First-principles data

DFT-r2SCAN predicts that Zn₄Mg₂Ba (I4/mmm) has a shear modulus of 15 GPa and a Young's modulus of 40 GPa.

r2SCAN+rVV10 predicts that In₄Te₅ (P3̄m1) has a shear modulus of 16 GPa and a Young's modulus of 42 GPa.

DFT (LDA) predicts that Zr3RuRhPtIn3 (P-6) has a shear modulus of 56 GPa and a Young's modulus of 150 GPa.

r2SCAN+rVV10 predicts that GaLiGe₂Si₅As₂ (P31m) has a shear modulus of 32 GPa and a Young's modulus of 83 GPa.

DFT-r2SCAN gives hcp Ru (P6₃/mmc) a shear modulus of 210 GPa and a Young's modulus of 522 GPa. When it is measured, the shear modulus is 173 GPa (hcp) and the Young's modulus is 414 GPa (hcp, 293 K, static).

DFT-PBEsol gives Na₂KPO₄ (Pna2₁) a shear modulus of 19 GPa and a Young's modulus of 50 GPa.

DFT-PBEsol predicts that Al₆MgLi (Fm3̄m) has a shear modulus of 39 GPa and a Young's modulus of 98 GPa.

DFT-r2SCAN predicts that Ge₃SiO₈ (Cmmm) has a shear modulus of 165 GPa and a Young's modulus of 410 GPa.

DFT-r2SCAN gives NbCuCs₂Te₄ (C2) a shear modulus of 6 GPa and a Young's modulus of 15 GPa.

DFT-r2SCAN gives Y14Cu2P6S7 (R-3m) a shear modulus of 54 GPa and a Young's modulus of 136 GPa.

DFT-r2SCAN predicts that Al₁₂Mg₁₂YLi₄ (I4̄3m) has a shear modulus of 35 GPa and a Young's modulus of 86 GPa.

r2SCAN+U gives MnNiMgF₆ (Pna2₁) a shear modulus of 40 GPa and a Young's modulus of 105 GPa.

DFT-r2SCAN predicts that antiperovskite Fe₄N has a shear modulus of 20 GPa and a Young's modulus of 58 GPa. When it is measured, the Young's modulus is 159 GPa (powder, nanoindentation).

r2SCAN+rVV10 predicts that KNa3InGa3BiSb15 (Pm) has a shear modulus of 15 GPa and a Young's modulus of 38 GPa.

r2SCAN+rVV10 predicts that Ni₃Te₄ (R3̄m) has a shear modulus of 22 GPa and a Young's modulus of 59 GPa.

DFT-r2SCAN gives Ni₅Ge₃ (P6₃/mcm) a shear modulus of 38 GPa and a Young's modulus of 106 GPa.

r2SCAN+U gives V₂Ti₄O₁₁ (P1̄) a shear modulus of 93 GPa and a Young's modulus of 244 GPa.

r2SCAN+rVV10 predicts that Mo₃W₃Cs₂Te₃Se₃ (P6̄) has a shear modulus of 17 GPa and a Young's modulus of 44 GPa.

DFT-r2SCAN predicts that Ba₄Bi₂Cd₂O₁₂ (P1) has a shear modulus of 38 GPa and a Young's modulus of 100 GPa.

DFT-r2SCAN predicts that Hf2(CN2)F6 (P4/mbm) has a shear modulus of 39 GPa and a Young's modulus of 103 GPa.

r2SCAN+rVV10 gives SnCa₃Se₂S₂ (P4/mmm) a shear modulus of 36 GPa and a Young's modulus of 89 GPa.

r2SCAN+rVV10 predicts that InAlTe2IBr (P3m1) has a shear modulus of 11 GPa and a Young's modulus of 27 GPa.

r2SCAN+U gives FeOF (Pmn2₁) a shear modulus of 62 GPa and a Young's modulus of 165 GPa.

r2SCAN+U gives RhCrF₆ (R32) a shear modulus of 43 GPa and a Young's modulus of 103 GPa.

DFT-r2SCAN gives Sc₄Ag₃NaS₈ (R3m) a shear modulus of 23 GPa and a Young's modulus of 61 GPa.

r2SCAN+rVV10 gives GeSi₂As₃ (P6₃/mcm) a shear modulus of 27 GPa and a Young's modulus of 65 GPa.

r2SCAN+U predicts that FeSbO3 (Cmc21) has a shear modulus of 40 GPa and a Young's modulus of 102 GPa.

DFT-PBEsol predicts that MoZr₂N₂ (I4/mmm) has a shear modulus of 124 GPa and a Young's modulus of 318 GPa.

DFT-r2SCAN predicts that Ti₃CN (C2/m) has a shear modulus of 132 GPa and a Young's modulus of 323 GPa.

r2SCAN+U gives HfCu₃O₄ (C2/m) a shear modulus of 31 GPa and a Young's modulus of 83 GPa.

r2SCAN+rVV10 gives InGaSe3 (Cm) a shear modulus of 18 GPa and a Young's modulus of 46 GPa.

DFT-r2SCAN gives CsCl2F (Pnma) a shear modulus of 3 GPa and a Young's modulus of 10 GPa.